First-principles data

Cs2 O7 Pb2 Ti2 (No. 164) was studied in r2SCAN, where its average volume per atom equals 21.3 Å³/atom.
Measurements on TiC (Fm-3m) find a volume of 10.13 Å³/atom (diffraction). rocksalt titanium carbide (No. 225) was studied in PBEsol, where its average volume per atom equals 9.9 Å³/atom.